DFT results

1. vacancy-ordered double perovskite Cs2SnBr6 (Fm-3m): r2SCAN+rVV10 calculated Kane energy EP of the lowest direct interband transition 0.00 eV, calculated absorption onset offset E_onset − Eg 0.42 eV
2. triclinic F6 Fe1 Ni1 (P-1): r2SCAN+U mass per unit volume 4.08 g/cm3, decomposition energy (negative if stable) 24 meV atom⁻¹
3. tetragonal Ca1 P4 Sc4 (I4/mmm): GGA-PBEsol average linear CTE at 300 K from full quasi-harmonic PBEsol calculations 9.3 ×10⁻⁶ K⁻¹, PBEsol percentage of the other modes' thermal expansion cancelled at 300 K by phonons that stiffen on expansion 0.0 %
4. hexagonal Ag2 Sb1 Tl1 (P-6m2): linear response in PBEsol dimensionless e-ph coupling constant 0.57
5. trigonal As3 Ba3 Cu1 Li2 (P3m1): r²SCAN mass per unit volume 4.99 g/cm3, decomposition energy (negative if stable) 23 meV atom⁻¹, cohesive energy (E_coh) 3.49 eV atom⁻¹
6. tetragonal Ge1 Hf1 Te1 (P4/nmm): r2SCAN+D4 cell volume per atom 23.2 Å³ per atom; vs experiment: volume 21.22 Å³/atom (diffraction)
7. TiIrSi (Pnma): linear response in r2SCAN dimensionless e-ph coupling constant 0.87
8. hexagonal Li5 Pt1 (P6/mmm): r²SCAN bulk modulus 34 GPa
9. rhombohedral Li2 O9 Si4 (R3): r2SCAN+rVV10 static εr 4.0
10. tetragonal F4 Na1 Sc1 (P4/nbm): r²SCAN formation energy per atom -3.82 eV atom⁻¹
11. orthorhombic Au2 Br1 Cl1 (Pmma): HSE calculated band gap 2.54 eV
12. tetragonal Al2 Be1 Te4 (I-42m): r2SCAN+rVV10 magnetic moment 0.00 μB per atom
13. hexagonal Al1 Mg1 Pd1 (P-62m): r²SCAN hyperbolic window width ΔE 0.00 eV, metric chroma (C*) 14, L* 86, CIE a* 0.00, CIELAB b* 14, lowest of the three principal plasma energies 4.87 eV
14. cubic Pt1 Sc1 Tc1 Zr1 (F-43m): r²SCAN mass per unit volume 10.19 g/cm3, decomposition energy (negative if stable) 41 meV atom⁻¹, cohesive energy (E_coh) 6.25 eV atom⁻¹, DOS at the Fermi level 0.31 per eV per atom
15. rhombohedral Au3 K3 P2 (R-3m): r²SCAN magnetic moment 0.00 μB per atom
16. monoclinic Cr1 Ni1 O4 (P2/c): r2SCAN+rVV10 cell volume per atom 9.2 Å³ per atom; vs experiment: Cr1 Ni1 O4 (Cmcm): volume 11.51 Å³/atom (diffraction)